DFT results

When MoCa2O4 (#139) is calculated with DFT (r2SCAN), the lattice constant a is 3.846 Å, the lattice constant c is 12.29 Å, the density is 4.385 g/cm³ and the mean distance to the nearest neighbour is 2.052 Å. We ran hybrid DFT (HSE06) on monoclinic barium bismuthate (#12) (ε_[001] = -1.5%, uniaxial) and found that its lattice constant a is 10.58 Å, its lattice constant b is 6.175 Å, its lattice constant c is 6.090 Å, its density is 8.014 g/cm³, its mean distance to the nearest neighbour is 2.236 Å and its shortest distance from O to its first shell of neighbours is 2.101 Å. Experiment gives BaBiO3 (monoclinic distorted perovskite, C2/m) a = 6.182, b = 6.136, c = 8.663 Å (ceramic, 300 K, X-ray powder diffraction, on the paper's own axes). Experiment gives unstrained BaBiO3 (orthorhombic) a density of 7.88 g/cm³. We ran DFT (r2SCAN) on SnGeSeTe (Pmmm) (at 2 GPa) and found that its lattice constant a is 5.949 Å, its lattice constant b is 5.954 Å, its lattice constant c is 5.956 Å, its density is 6.264 g/cm³ and its mean distance to the nearest neighbour is 2.975 Å. When Al5NiIrRu3 (#99) is calculated with DFT (r2SCAN), the lattice constant a is 2.979 Å, the lattice constant c is 14.65 Å, the density is 8.797 g/cm³ and the mean distance to the nearest neighbour is 2.554 Å. When Pd7Ta (#139) (-1.5% equibiaxial strain in (110)) is calculated with DFT (r2SCAN), the lattice constant a is 3.955 Å, the lattice constant c is 15.26 Å, the density is 12.88 g/cm³, the mean distance to the nearest neighbour is 2.721 Å, the shortest distance from Pd to its first shell of neighbours is 2.709 Å and the longest distance from Pd to its first shell of neighbours is 2.838 Å. We ran r2SCAN+rVV10 on SnHfTe4 (#36) and found that its lattice constant a is 4.060 Å, its lattice constant b is 16.43 Å, its lattice constant c is 11.45 Å, its density is 7.025 g/cm³ and its mean distance to the nearest neighbour is 2.833 Å. We ran DFT (r2SCAN) on Ni9Al2Si (P4/mmm) and found that its lattice constant a is 3.504 Å, its lattice constant c is 10.51 Å, its density is 7.854 g/cm³, its mean distance to the nearest neighbour is 2.455 Å, its shortest distance from Al to its first shell of neighbours is 2.478 Å and its longest distance from Al to its first shell of neighbours is 2.513 Å. We ran DFT (PBEsol) on Bi2Ni2CeLa (#115) and found that its lattice constant a is 4.642 Å, its lattice constant c is 6.562 Å, its density is 9.563 g/cm³ and its mean distance to the nearest neighbour is 2.826 Å. When chalcopyrite lithium gallium telluride is calculated with DFT (PBEsol), the lattice constant a is 6.319 Å, the lattice constant c is 11.77 Å, the density is 4.693 g/cm³ and the mean distance to the nearest neighbour is 2.649 Å. Experimentally, it has a = 6.338, c = 11.701 Å (chalcopyrite, 300 K, powder XRD). When Ni4PtCoW6 (#38) (-3% equibiaxial strain in (100)) is calculated with DFT (r2SCAN), the lattice constant a is 2.710 Å, the lattice constant b is 5.143 Å, the lattice constant c is 22.19 Å, the density is 17.09 g/cm³, the mean distance to the nearest neighbour is 2.555 Å and the shortest distance from Pt to its first shell of neighbours is 2.572 Å. When C8H10N2O6 (#1) (P = 4.5 GPa) is calculated with HSE06+D3, the lattice constant a is 4.710 Å, the lattice constant b is 4.950 Å, the lattice constant c is 9.011 Å, the density is 1.934 g/cm³, the mean distance to the nearest neighbour is 1.108 Å and the shortest distance from C to its first shell of neighbours is 1.074 Å. As measured, C8H10N2O6 (P1) has a = 4.918, b = 5.49, c = 9.532 Å (293 K, X-ray diffraction, on the paper's own axes). We ran DFT (r2SCAN) on TaNbO5 (Pm) (+2.4% biaxial strain in the (001) plane) and found that its lattice constant a is 3.936 Å, its lattice constant b is 3.948 Å, its lattice constant c is 6.731 Å, its density is 5.871 g/cm³, its mean distance to the nearest neighbour is 1.951 Å and its shortest distance from Ta to its first shell of neighbours is 1.929 Å. When Al6Fe5 (#71) (+0.5% equibiaxial strain in (010)) is calculated with DFT (PBEsol), the lattice constant a is 4.011 Å, the lattice constant b is 5.870 Å, the lattice constant c is 11.89 Å, the density is 5.233 g/cm³, the mean distance to the nearest neighbour is 2.439 Å and the shortest distance from Al to its first shell of neighbours is 2.429 Å. We ran DFT (r2SCAN) on ZnSbAs (#156) (-4.5% equibiaxial strain in (0001)) and found that its lattice constant a is 3.701 Å, its lattice constant c is 5.193 Å, its density is 7.063 g/cm³, its mean distance to the nearest neighbour is 2.665 Å, its shortest distance from Sb to its first shell of neighbours is 2.789 Å and its longest distance from Sb to its first shell of neighbours is 2.870 Å. When SrLa2Cu3Ag3 (P-62m) (-1.6% uniaxial strain along [11-20]) is calculated with DFT (r2SCAN), the lattice constant a is 7.880 Å, the lattice constant c is 3.944 Å, the density is 6.981 g/cm³, the mean distance to the nearest neighbour is 2.794 Å, the shortest distance from La to its first shell of neighbours is 3.204 Å and the longest distance from La to its first shell of neighbours is 3.295 Å. When C40 vanadium disilicide (ε_[0001] = -1%, uniaxial) is calculated with DFT (r2SCAN), the lattice constant a is 4.542 Å, the lattice constant c is 6.259 Å, the density is 4.773 g/cm³, the mean distance to the nearest neighbour is 2.455 Å, the shortest distance from V to its first shell of neighbours is 2.473 Å and the longest distance from V to its first shell of neighbours is 2.655 Å. Experiment gives unstrained VSi2 (CrSi2 type, P6222) a density of 4.71 g/cm³ (X-ray). Experiment gives unstrained VSi2 (hexagonal, P6222) a = 4.562 Å. We ran hybrid DFT (HSE06) on NaRb2NF6 (#225) and found that its lattice constant a is 8.294 Å, its density is 3.748 g/cm³ and its mean distance to the nearest neighbour is 2.087 Å. We ran r2SCAN+D3(BJ) on PNO2F6 (#12) (-2% equibiaxial strain in (001)) and found that its lattice constant a is 8.391 Å, its lattice constant b is 5.420 Å, its lattice constant c is 4.864 Å, its density is 2.868 g/cm³, its mean distance to the nearest neighbour is 1.471 Å and its shortest distance from F to its first shell of neighbours is 1.613 Å. When SrNi2Ga2 (I4/mmm) is calculated with DFT (r2SCAN), the lattice constant a is 4.157 Å, the lattice constant c is 10.51 Å, the density is 6.299 g/cm³, the mean distance to the nearest neighbour is 2.551 Å and the shortest distance from Ni to another atom is 2.363 Å. We ran r2SCAN+D3(BJ) on C3H6N8 (#2) and found that its lattice constant a is 6.128 Å, its lattice constant b is 6.986 Å, its lattice constant c is 7.872 Å, its density is 1.806 g/cm³, its mean distance to the nearest neighbour is 1.165 Å and its shortest distance from C to its first shell of neighbours is 1.305 Å. We ran HSE06+D3 on carbon diselenide (CSe2) (#136) (P = 1 GPa) and found that its lattice constant a is 5.377 Å, its lattice constant c is 6.050 Å, its density is 3.226 g/cm³, its mean distance to the nearest neighbour is 1.683 Å, its shortest distance from Se to its first shell of neighbours is 1.683 Å and its longest distance from Se to its first shell of neighbours is 1.683 Å. We ran DFT (r2SCAN) on Bi2Ba2O5 (#14) (P = 4.5 GPa) and found that its lattice constant a is 7.185 Å, its lattice constant b is 7.503 Å, its lattice constant c is 5.918 Å, its density is 8.173 g/cm³, its mean distance to the nearest neighbour is 2.195 Å and its shortest distance from O to its first shell of neighbours is 2.064 Å. As measured, Bi2Ba2O5 (P21/c) has a = 7.341, b = 7.579, c = 6.072 Å (synchrotron X-ray and neutron powder diffraction, on the paper's own axes). We ran HSE06+D3 on C2HgN2O2 (#64) (P = 1.5 GPa) and found that its lattice constant a is 5.398 Å, its lattice constant b is 10.67 Å, its lattice constant c is 7.172 Å, its density is 4.578 g/cm³, its mean distance to the nearest neighbour is 1.301 Å and its shortest distance from Hg to its first shell of neighbours is 2.022 Å. Experiment gives C2HgN2O2 (Cmce) at ambient pressure a density of 4.42 g/cm³ (fulminate). Experiment gives C2HgN2O2 (Cmce) a = 5.47, b = 10.376, c = 7.7 Å (295 K, X-ray diffraction, on the paper's own axes). When indium β-alumina (Al11InO17) is calculated with DFT (r2SCAN), the lattice constant a is 5.597 Å, the lattice constant c is 22.86 Å, the density is 3.661 g/cm³, the mean distance to the nearest neighbour is 1.830 Å, the shortest distance from Al to its first shell of neighbours is 1.709 Å and the longest distance from Al to its first shell of neighbours is 2.032 Å. In experiments on it, a = 5.599, c = 22.9 Å (beta alumina, ideal formula; beta alumina normally has excess cation). When Ru2NiRhAl2 (P4mm) (at 5 GPa) is calculated with DFT (r2SCAN), the lattice constant a is 2.869 Å, the lattice constant c is 18.46 Å, the density is 9.128 g/cm³, the mean distance to the nearest neighbour is 2.511 Å and the mean distance from the Rh site to its first shell of neighbours is 2.726 Å. When Al5Ni4Ru (#123) (ε_[001] = +0.75%, uniaxial) is calculated with DFT (r2SCAN), the lattice constant a is 2.919 Å, the lattice constant c is 14.21 Å, the density is 6.457 g/cm³, the mean distance to the nearest neighbour is 2.500 Å, the shortest distance from Ni to its first shell of neighbours is 2.488 Å and the longest distance from Ni to its first shell of neighbours is 2.919 Å. We ran HSE06+D3 on C2HgN2 (#122) and found that its lattice constant a is 9.638 Å, its lattice constant c is 8.995 Å, its density is 4.016 g/cm³, its mean distance to the nearest neighbour is 1.332 Å, its shortest distance from N to its first shell of neighbours is 1.155 Å and its longest distance from N to its first shell of neighbours is 1.155 Å. In the lab, it shows a = 9.643, c = 8.88 Å (diffraction) and a density of 3.996 g/cm³. We ran DFT (r2SCAN) on MoHf3N3 (#160) (P = 3 GPa) and found that its lattice constant a is 3.114 Å, its lattice constant c is 31.40 Å, its density is 12.72 g/cm³, its mean distance to the nearest neighbour is 2.203 Å, its shortest distance from Hf to its first shell of neighbours is 2.182 Å and its longest distance from Hf to its first shell of neighbours is 2.273 Å. When GaAgTi (#194) (+0.5% equibiaxial strain in (0001)) is calculated with DFT (r2SCAN), the lattice constant a is 4.446 Å, the lattice constant c is 5.753 Å, the density is 7.602 g/cm³, the mean distance to the nearest neighbour is 2.670 Å, the shortest distance from Ag to its first shell of neighbours is 2.567 Å and the longest distance from Ag to its first shell of neighbours is 2.943 Å. We ran DFT (PBEsol) on Al5Co2Hf (#139) and found that its lattice constant a is 3.940 Å, its lattice constant c is 14.51 Å, its density is 6.359 g/cm³ and its mean distance to the nearest neighbour is 2.475 Å. When Zr3HfO8 (Pmm2) is calculated with DFT (PBEsol), the lattice constant a is 3.579 Å, the lattice constant b is 7.155 Å, the lattice constant c is 5.165 Å, the density is 7.285 g/cm³, the mean distance to the nearest neighbour is 2.070 Å and the shortest distance from Hf to its first shell of neighbours is 2.062 Å. We ran r2SCAN+rVV10 on PtSe2 (R-3m) and found that its lattice constant a is 3.713 Å, its lattice constant c is 33.27 Å, its density is 8.854 g/cm³ and its mean distance to the nearest neighbour is 2.513 Å. As measured, PtSe2 (P-3m1) has a density of 9.53 g/cm³.